With PBE, we obtain for K₂Mg₂SbBi [P4mm] (remark: without LO-TO splitting) a highest zone-center phonon of 250 cm⁻¹.
With r2SCAN, we obtain for ScGa₃N₄ [Pm] a density of 5.285 g/cm³, a mean distance to the nearest neighbour of 1.961 Å, a lattice constant a of 5.238 Å, a lattice constant b of 3.268 Å, a lattice constant c of 5.692 Å and a β of the conventional cell of 90.20 °.
With SCAN, we obtain for ZrC [P63/mmc] a density of states within about 0.2 eV of the Fermi level of 0.081 states/eV per atom.
Calculations on BaHfZn₂ [P4/mmm] (under uniaxial strain of +1% in the [110] direction) with PBE yield a density of states within about 0.2 eV of the Fermi level of 0.637 states/eV per atom, a mean Fermi velocity of 4.102 10⁵ m/s, an energy relative to the unstrained cell of 0.866 meV/atom and a uniaxial stress, positive in tension of 0.925 GPa.
Calculations on CuTiS2 [P-3m1] with PBEsol yield a density of states within about 0.2 eV of the Fermi level of 0.638 states/eV per atom and a mean Fermi velocity of 3.264 10⁵ m/s.
With PBEsol, we obtain for hcp Pd [P63/mmc] a volume of 14.7 Å³ per atom. Experimentally, Pd (Fm-3m) has a volume of 14.71 Å³/atom (diffraction).
With HSE06, we obtain for a sheet of SnSiSSe3 (on the lattice of SnGeSSe3) a calculated band gap of 0.94 eV.
With r2SCAN, we obtain for Ba₂TiSnO₆ [P4/mmm] (uniaxial [001] strain of +2.4%, laterally clamped) (remark: doubtful) a hole mass (harmonic mean over directions) of 1.489 m_e.
Calculations on Mn₃SnN [R3̄m] (at 8 GPa) with PBE yield a magnetic moment of 0.00 μB per atom. In experiments on Mn3SnN (perovskite, Pm-3m) at ambient pressure, the saturation moment per atom is 0.396 μB (ferromagnetic, per Mn atom).
Calculations on ZrVN₂ [P4/mmm] (uniaxial [110] strain of +2.25%, laterally clamped) with PBEsol yield a mean distance to the nearest neighbour of 2.180 Å, a shortest distance from V to its first shell of neighbours of 2.180 Å and a longest distance from V to its first shell of neighbours of 2.229 Å.
Calculations on GaP (gallium phosphide) [R3̄m] with PBE yield a longitudinal speed of sound in a polycrystal of 5.735 km/s, a transverse speed of sound in a polycrystal of 3.473 km/s and an elastic Debye temperature of 411.1 K. When GaP (F-43m) is measured, the longitudinal speed of sound is 6.32 km/s (298 K) and the transverse speed of sound is 3.75 km/s. When GaP (zincblende, F-43m) is measured, the Debye temperature is 445 K.
Calculations on CaCoO₂ [P4/mmm] with PW91 yield a density of states within about 0.2 eV of the Fermi level of 0.775 states/eV per atom, a mean Fermi velocity of 2.663 10⁵ m/s, a spin polarisation near the Fermi level of -73.52 % and a largest spin moment on one atom of 1.636 μB.